{"compound": "NaBiS2", "space_group": "R-3m, no. 166", "system": "Se_S, 1 in 14", "experiment": "NaBiS2 (alloy, Fm-3m): band gap 1.4 eV (nanostructure, optical absorption)", "method": "B3LYP", "calculated largest Eg near the Fermi energy [eV]": 2.562, "calculated E_LUMO − E_HOMO [eV]": 2.562}
{"compound": "beta-ZrSi", "space_group": "Cmcm", "system": "(010) surface, 19.8 Å film", "method": "LDA", "electron work function [eV]": 3.15}